Simulation summary

## Ag2MoO4 in P-1
HSE06 results
calculated band gap: 2.68 eV
lab value: Ag2MoO4 (Fd-3m): optical gap = 3.38 eV (the highest of five samples, the lowest being 3.30 eV, at an unstated temperature, by diffuse reflectance, on a powder)